Task: estimate the SevenNet-l3i5 (machine-learned potential) result for HfV2Ga4 (space group I4/mmm).
Answer: volume 15.5 Å³ per atom

Q: What does DFT (r2SCAN) give for MgHfN2 (space group R-3m) (at 2.5 GPa)?
A: The volume is 11.0 Å³ per atom.

Q: What does DFT (LDA) give for L12 ZrPt3 (space group Pm-3m) (+1.5% biaxial strain in the (001) plane)?
A: The volume is 15.8 Å³ per atom.
In experiments on unstrained ZrPt3 (Pm-3m), the volume is 15.88 Å³/atom (diffraction).

Q: What does rVV10 give for Hf2 S1 Se2 Te1 (space group P3m1)?
A: The volume is 26.3 Å³ per atom.

Task: estimate the PET-OMAD-S (machine-learned potential) result for Ba2 F1 N1 (space group R-3m) (at 4 GPa).
Answer: volume 20.9 Å³ per atom

Task: estimate the HSE06+D3 result for CH4 (space group C2/c) (at 8 GPa).
Answer: volume 5.6 Å³ per atom

Task: estimate the hybrid DFT (HSE06) result for BaTaN3 (space group Cmcm).
Answer: volume 17.8 Å³ per atom

Task: estimate the PBE0 result for ZnCdSn2P3Sb (space group P1).
Answer: volume 26.1 Å³ per atom

Task: estimate the DFT (PBEsol) result for InGa2N3 (space group Imm2).
Answer: volume 12.6 Å³ per atom

Task: estimate the DFT (PBEsol) result for Ba1 Ca2 P2 (space group P-3m1).
Answer: volume 29.9 Å³ per atom

Task: estimate the r2SCAN+D3(BJ) result for Tl2Ga2S3Te (space group P3m1) (at 1.5 GPa).
Answer: volume 25.6 Å³ per atom

Task: estimate the PET-OMAD-S (machine-learned potential) result for Ge2 Ni1 Pt1 Ti2 (space group P-4m2).
Answer: volume 16.0 Å³ per atom

Q: What does PET-MAD-S 1.6 (machine-learned potential) give for Cu1 V2 (space group P21/m)?
A: The volume is 12.6 Å³ per atom.

Task: estimate the PET-OMat-S (machine-learned potential) result for Co1 Mo1 N2 (space group P63mc).
Answer: volume 10.2 Å³ per atom

Q: What does PET-MAD-S 1.6 (machine-learned potential) give for Al1 Ga2 N3 (space group P3m1) (at 10 GPa)?
A: The volume is 10.6 Å³ per atom.

Task: estimate the SOGGA result for Br6 Ni1 Ra1 (space group R-3m).
Answer: volume 27.4 Å³ per atom

Q: What does DFT (r2SCAN) give for ordered Ba0.2Ca0.8Te (space group C2/m) (-3% biaxial strain in the (001) plane)?
A: The volume is 33.3 Å³ per atom.

Task: estimate the DFT (PBEsol) result for GaAlN2 (space group R-3m).
Answer: volume 8.9 Å³ per atom

Task: estimate the DFT (PBEsol) result for Au3 Cr1 (space group Pm-3m).
Answer: volume 16.5 Å³ per atom

Task: estimate the r2SCAN+rVV10 result for α-N (space group Pa-3) (at 4.5 GPa).
Answer: volume 14.0 Å³ per atom

Q: What does MACE-MPA-0+D3(BJ) (machine-learned potential) give for As1 Bi2 K4 P1 Sr4 (space group I4mm)?
A: The volume is 38.2 Å³ per atom.

Q: What does MACE-MPA-0 (machine-learned potential) give for ZrRhNiCu (space group Pmmm)?
A: The volume is 14.5 Å³ per atom.

Q: What does LAK give for ZrAgAl (space group P-6m2) (-1.5% uniaxial strain along [0001])?
A: The volume is 19.4 Å³ per atom.

Task: estimate the DFT (r2SCAN) result for K3 Nb2 O8 Y1 (space group P-3m1).
Answer: volume 17.5 Å³ per atom